First-principles data

1. ordered In0.2Ga0.6Al0.2As0.4Sb0.6 in Cm: HSE ΔE_f -0.31 eV per atom
2. L21 TiFe2Ga: GGA-PBEsol ΔE_f -0.43 eV per atom
3. Ta2Si3Ge5 in R3m: SCAN+rVV10 (remark: doubtful: it includes the strain energy of another functional's geometry) ΔE_f 0.53 eV per atom
4. BeCdZnS3 in Cm: r²SCAN ΔE_f -0.98 eV per atom
5. SrAs2Sc2O7 in R32: MACE-MPA-0 (machine-learned potential) ΔE_f -2.57 eV per atom
6. RbBiCl3F in Cm: GGA-PBEsol ΔE_f -1.67 eV per atom
7. Al3NPAs in P3m1: GGA-PBEsol ΔE_f -0.50 eV per atom
8. SrMn2NAs in Cmcm: SOGGA (remark: doubtful: it includes the strain energy of another functional's geometry) ΔE_f -0.66 eV per atom
9. ordered KAl0.5In0.5O2 in P2/m: DFT-LDA ΔE_f -2.21 eV per atom
10. LaAgIn5 in P4/mmm: vdW-DF3-opt1 ΔE_f -0.31 eV per atom
11. ordered Co2Si0.5Ge0.5 in Imma: GGA-PBEsol ΔE_f -0.22 eV per atom
12. ScAu4 in I4/m: GGA-PBEsol ΔE_f -0.59 eV per atom; vs lab value: formation enthalpy -286.5 kJ/mol (high-temperature direct synthesis calorimetry)